| Formula | Symmetry | measured | Method | Volume [Å³ per atom] |
|---|---|---|---|---|
| K2NaAlAs2 | Ibam, No. 72 | - | r2SCAN+rVV10 | 27 |
| CsTi3InSn4 | P6/mmm, No. 191 | - | r2SCAN+rVV10 | 25 |
| Ag2Te3O8 | P2_12_12_1, No. 19 | - | r²SCAN | 15 |
| hexagonal ZnTiO3 | - | - | r2SCANh | 10 |
| Tl10Sr12O17 | C2/m, No. 12 | - | HSE06 | 20 |
| Na2Sc2SnS6 | C2/m, No. 12 | - | r²SCAN | 22 |
| Hf4Ru3Rh | Im-3m, No. 229 | - | r²SCAN | 17 |
| Ta2C | P-3m1 | - | r²SCAN | 14 |
| RbAu | Pm-3m, No. 221 | volume 34.64 Å³/atom (diffraction) | r2SCAN+rVV10 | 33 |
| Al2Te3 | P-3m1, No. 164 | - | r2SCAN+rVV10 | 33 |
| Co2RhPt | P2/m, No. 10 | - | r²SCAN | 13 |
| LuNi2Al3 | P6/mmm, No. 191 | - | r²SCAN | 15 |
| TlAg14In7Ga6O28 | P-3, No. 147 | - | r2SCANh | 14 |
| Ta6PdPo | Cmcm, No. 63 | - | r²SCAN | 20 |
| Ti7Ge16OsO48 | P2, No. 3 | - | HSE06 | 13 |
| Mg2CdZnO4 | I-42m | - | HSE06 | 13 |
| Ni2ZnGe | Fm-3m | - | HSE06 | 12 |
| FePd | C2/m, No. 12 | - | r²SCAN | 14 |
| TiSn7O16 | C2, No. 5 | - | r2SCAN+rVV10 | 12 |
| KTaW6Si6N18 | C2/m, No. 12 | - | r²SCAN | 12 |
| K5LiIn2NHS5 | Cc, No. 9 | - | r2SCAN+rVV10 | 25 |
| Hg4Ge23 | Pm-3n | - | r2SCAN+rVV10 | 22 |
| CsCl-type CsI | Pm-3m, No. 221 | volume 47.62 Å³/atom (diffraction) | r2SCAN+rVV10 | 47 |
| Th2Ir2In | Cmmm, No. 65 | - | r²SCAN | 24 |